PBE gives Na2O3Te [P3_1] a V/N of 15.7 Å³ per atom. Experimentally, Na2O3Te (P21/c) has a volume of 14.67 Å³/atom (diffraction). r²SCAN+U predicts that FeO4V [Cmmm] has an energy of the lowest non-ferromagnetic order relative to the ferromagnetic state of -202 meV per magnetic atom. r2SCAN gives NiOZr3 [Cmcm] a formation energy from the elements of -1.40 eV atom⁻¹. r2SCAN predicts that F12Li2Ni3 [Cmm2] (element: Li) has a hull distance of the fully Li-depleted structure of 56 meV/atom. PBE predicts that CsSbSr [P4/nmm] has a mass density of 3.87 g cm⁻³, a ΔE vs. competing phases of -73 meV/atom and an atomisation energy per atom of 2.48 eV atom⁻¹. PBEsol, at 300 K with vibrations predicts that In4Li3Pd4 [Pm] has a V(300 K) from PBEsol including phonons of 17.48 Å³ per atom. r2SCAN gives NiTa2Se7 [C2/m] a calculated E_gap of 0.00 eV. PBEsol gives TiNb4 [I4/m] a mass density of 8.05 g cm⁻³ and a density of states at the Fermi energy of 1.61 per eV per atom. G₀W₀@r²SCAN predicts that MgSiF6 [P312] has a smallest direct quasiparticle gap from G0W0 on top of r2SCAN of 13.74 eV and a difference between the direct and fundamental band gaps (G0W0 from r2SCAN) of 0.02 eV. r2SCAN gives BaPPt [P-6m2] a V/N of 24.2 Å³ per atom. PBE predicts that Hf2SbS5Br [Pc] has a magnetic moment of 0.00 Bohr magnetons per atom. r2SCAN predicts that Cu2NaP [Cmcm] has a V/N of 15.8 Å³ per atom. r2SCAN gives BGd3Sb [Pm-3m] a modulus of rigidity (G) of 43 GPa and a Young's modulus of 105 GPa. DD-r²SCANH with spin-orbit coupling predicts that inverse spinel O4SnZn2 [Imma] has a calculated E_gap of 3.87 eV. r²SCAN+U gives MnO4TiV [P4_122] a V/N of 11.3 Å³ per atom. PBE0 predicts that F7LaZr [Cmcm] has a formation energy from the elements of -4.10 eV atom⁻¹. r2SCAN gives CsHgBr3 [P63/mmc] a mass density of 5.28 g cm⁻³, a ΔE vs. competing phases of 24 meV/atom and an atomisation energy per atom of 2.20 eV atom⁻¹. AFQMC on the volume (with the RPA's size correction and r²SCAN's curve) gives AlBO3 [C2/m] an AFQMC atomic volume of 7.52 Å³ per atom and a bulk modulus K calculated with AFQMC of 240 GPa. When AlBO3 (R-3c) is measured, the volume is 7.91 Å³/atom (diffraction) and the bulk modulus is 207.2 GPa (synchrotron powder XRD in a diamond anvil cell at room temperature). r2SCAN gives CuLiMn2P2 [P-4m2] a calculated E_gap of 0.36 eV. r2SCAN gives YPt2Cu3 [Imm2] a mass density of 11.73 g cm⁻³, an atomisation energy per atom of 5.11 eV atom⁻¹ and a density of states at the Fermi energy of 0.22 per eV per atom. r2SCAN predicts that Mn2O8V3 [C2/m] has a formation energy from the elements of -2.43 eV atom⁻¹. r²SCAN+U gives Cs2FeO3 [C2/c] a V/N of 19.4 Å³ per atom. r2SCAN gives O5Rb2SrW [Cmcm] a mass density of 5.38 g cm⁻³ and an atomisation energy per atom of 5.28 eV atom⁻¹. r²SCAN+U predicts that KNiO4P [Pna2_1] has a maximum altermagnetic spin splitting of 0.13 eV, a mean altermagnetic spin-splitting energy ⟨ΔE⟩ of 0.014 eV and an energy of the lowest non-altermagnetic order relative to the lowest altermagnetic order of 0.8 meV per magnetic atom.